Simulation summary

[GGA-PBEsol] CeCoGa (C2/m): mass density = 8.47 g cm⁻³, energy relative to the most stable decomposition products = -118 meV atom⁻¹, density of states at the Fermi energy = 0.83 per eV per atom
[r²SCAN] Ca3LaO4 (Pm-3m, #221), (211)-oriented surface: surface formation energy = 0.85 J m⁻²
[r2SCAN+rVV10] Sn3Se (Pmm2, #25): mass density = 6.61 g cm⁻³, energy relative to the most stable decomposition products = 75 meV atom⁻¹, E_coh = 3.44 eV/atom, density of states at the Fermi energy = 0.35 per eV per atom
[r2SCAN+rVV10] Rb2NaLiCa4I12 (P21/c): volume = 40.0 A^3/atom
[r²SCAN] BaMg2GaAlN4 (P2/m): mass density = 4.77 g cm⁻³, energy relative to the most stable decomposition products = -1 meV atom⁻¹, E_coh = 4.45 eV/atom
[r²SCAN] LuCoO3 perovskite: enthalpy of formation = -2.59 eV/atom
[r2SCAN+rVV10] CsLuO2 (R-3m, #166): mass density = 8.10 g cm⁻³, energy relative to the most stable decomposition products = -13 meV atom⁻¹, E_coh = 5.71 eV/atom [experiment: CsLuO2 (phase not stated): density 7.8 g/cm³]
[HSE] petzite Ag3AuTe2: calculated electronic band gap = 0.52 eV [experiment: band gap 0.58 eV (cubic petzite, powder, 300 K, UV-Vis-NIR diffuse reflectance)]